La4Sc (R-3m), at 2 GPa; OFR2; density of states within about 0.2 eV of the Fermi level: 1.571 states/eV per atom
silver tellurate (Ag2TeO4) (Fddd); GGA-PBEsol (remark: without LO-TO splitting); highest zone-center phonon: 722 cm⁻¹
Cu2SnSiO6 (Pmm2), +1.5% shear strain between [100] and [010]; PBEsol+DMFT (remark: not the ground state); largest lasting moment of a d shell in the paramagnet: 0.859 μB; largest instantaneous moment of a d shell: 0.941 μB
CaAl2Bi2 (R-3m); GGA-PBEsol; volume: 29.9 Å³ per atom
Zr3MoC2N2 (P-6m2); r2SCAN+D3(BJ)-ATM; computed band gap: 0.00 eV
Hf4AlP (I422); WC; computed band gap: 0.00 eV
CdLu3N (Pm-3m); MACE-MPA-0 (machine-learned potential); bulk modulus: 91 GPa
Au2AgInSb (P3m1); GGA-PBEsol; lowest optical phonon at the zone centre (negative if imaginary): 62.59 cm⁻¹
TiIr (Cmcm); MACE-MPA-0 (machine-learned potential); elastic Debye temperature: 335.7 K
Mg4IrAgSn2 (P-6m2); GGA-PBEsol (remark: without LO-TO splitting); highest zone-center phonon: 298 cm⁻¹
Ba3Li2Zn (P4/mmm); AM05; volume: 35.8 Å³ per atom
NiAg2In (I4/mmm); r2SCAN meta-GGA; lowest optical phonon at the zone centre (negative if imaginary): 85.00 cm⁻¹
CaZn2O3 (P31m); DFT-LDA (remark: doubtful: it includes the strain energy of another functional's geometry); formation energy: -2.18 eV per atom
YAu2AgGa2 (P-3m1); GGA-PBEsol; volume: 18.4 Å³ per atom
MgCd2Sn (P4/mmm); BEEF-vdW; volume: 24.2 Å³ per atom
NaLiSeO4 (I-4); HSE06 hybrid DFT; computed smallest direct gap: 6.395 eV
defect chalcopyrite manganese thiogallate, +3% biaxial strain in the (001) plane; r2SCAN meta-GGA; largest spin moment on one atom: 4.398 μB; energy relative to the unstrained cell: 5.796 meV/atom; mean in-plane stress, positive in tension: 1.370 GPa
PtIrNi2Si2 (P3m1); AM05 (remark: doubtful: it relaxed to a cell whose proportions differ from the given one's by over 8%); volume: 12.7 Å³ per atom
Cd7HgS8 (P3m1); Stillinger-Weber (force field) (remark: without LO-TO splitting); highest zone-center phonon: 382 cm⁻¹
B31 nickel monosilicide, -1% biaxial strain in the (100) plane; r2SCAN meta-GGA (remark: without LO-TO splitting); highest zone-center phonon: 422 cm⁻¹; vs measured: NiSi (Pnma): highest zone-centre phonon = 398 cm⁻¹ (film, Raman scattering at room temperature)
cubic cesium silver bismuth bromide, +1.5% biaxial strain in the (001) plane; r2SCAN meta-GGA; volume: 37.1 Å³ per atom
digallium pentatelluride (Ga2Te5) (I4/m), +3.6% shear strain between [001] and [110]; DD-PBE0+SOC; computed smallest direct gap: 1.394 eV; vs measured: Ga2Te5 (I4/m): smallest direct gap = 1.36 eV (film, optical absorption corrected for scattering)
CsKNaSb (P-3m1); DFT-LDA; computed band gap: 0.57 eV
Ti4ZnInO2 (P-6m2), -1.2% biaxial strain in the (10-10) plane; HISS; computed band gap: 0.00 eV